- ZrSnI6 (space group R-3, No. 148): CAM-B3LYP volume 44 Å³ per atom
- CsCl-type InPd, -1% biaxial strain in the (111) plane: TM volume 17 Å³ per atom
- BeCaBaSb2 (space group Cmc21, No. 36), at 0.5 GPa: HSE volume 30 Å³ per atom
- SrHOI (space group P63mc, No. 186), at 6 GPa: DFT-LDA volume 19 Å³ per atom
- Mn4Fe2SiGe5 (space group Immm): GGA-PBEsol volume 14 Å³ per atom
- AlNO4 (space group P21, No. 4): r²SCAN volume 11 Å³ per atom
- Zr2Si (space group I4/mcm, No. 140): BLYP volume 20 Å³ per atom; vs expt.: volume = 19.29 Å³/atom (diffraction)
- IrB (space group Cmcm, No. 63): GGA-PBEsol volume 10 Å³ per atom
- VCdMgO4 (space group Cm, No. 8): PET-OMat-S (machine-learned potential) volume 13 Å³ per atom
- Mo3TiSi2C6 (space group P3m1, No. 156), -0.75% uniaxial strain along [0001]: r²SCAN volume 12 Å³ per atom
- GaRu2Cr (space group Fm-3m, No. 225): r²SCAN (remark: doubtful) volume 13 Å³ per atom
- Sr4BaO5 (space group C2/m, No. 12): vdW-DF-cx volume 18 Å³ per atom
- A15 Nb3Ge (space group Pm-3n, No. 223), +3% uniaxial strain along [001]: r²SCAN volume 17 Å³ per atom; vs expt.: unstrained Nb3Ge (Pm-3n): volume = 17.25 Å³/atom (diffraction)
- Sn6Si3Ge (space group R3m, No. 160), at 6 GPa: r²SCAN volume 27 Å³ per atom
- Pd2YAl (space group P4/mmm, No. 123): DFT-LDA volume 17 Å³ per atom
- Ru7Pd (space group Im-3m): HSEsol volume 13 Å³ per atom
- Y2AlN3 (space group Immm), +2.4% biaxial strain in the (010) plane: DFT-LDA volume 13 Å³ per atom
- Sc4CSeS2 (space group P2/m, No. 10): r²SCAN volume 17 Å³ per atom
- PbSn3Co2 (space group Fmm2, No. 42), at 4 GPa: PET-OMat-S (machine-learned potential) volume 18 Å³ per atom
- AlCo (space group P213, No. 198): HSE volume 12 Å³ per atom
- Ni2Sc2Si (space group Immm, No. 71): r²SCAN+rVV10 volume 15 Å³ per atom
- Ir6WTa (space group P-6m2, No. 187): rMS-RPBEl volume 14 Å³ per atom
- BiAsSe (space group C2/m, No. 12), at 1.5 GPa: rVV10 volume 28 Å³ per atom
- RuLaBa2O6 (space group P-1, No. 2), +1% biaxial strain in the (100) plane: r²SCAN+rVV10 (remark: not the ground state) volume 16 Å³ per atom; vs expt.: unstrained RuLaBa2O6 (P-1): volume = 15.59 Å³/atom (diffraction)